Computed values

| formula | space group | system | theory | remark | atomic volume [Å3/atom] | measured |
|---|---|---|---|---|---|---|
| Ni$_{2}$Cu$_{2}$N | P4/mmm, tetragonal | ε_[110] = +0.8%, uniaxial | PBEsol | - | 10.4 | - |
| corundum V2O3 | R-3c | - | MACE-MPA-0 (machine-learned potential) | doubtful: it relaxed to a cell whose proportions differ from the given one's by over 8% | 10.7 | volume = 9.86 Å³/atom (diffraction) |
| WNbS$_{4}$ | P$\bar{6}$m2, hexagonal | biaxially strained by +1% in the (0001) plane | PBE+D3(BJ) | - | 18.3 | - |
| PbSb2Te4 | I-4m2 | - | PBEsol | - | 34.9 | - |
| CoCu | Pmm2 | +0.75% biaxial strain in the (001) plane | PET-OMat-S (machine-learned potential) | - | 11.4 | - |
| Zr$_{2}$Co$_{2}$In | P4/mbm, tetragonal | ε_[100] = -1.5%, uniaxial | SevenNet-l3i5 (machine-learned potential) | - | 17.3 | - |
| PdPt2Co3O6 | C2/m | at 8 GPa | r2SCAN | - | 10.0 | - |
| Cs$_{2}$GeCl$_{3}$I$_{3}$ | R3m, rhombohedral | ε_[0001] = +0.75%, uniaxial | PET-OMAD-S (machine-learned potential) | - | 36.6 | - |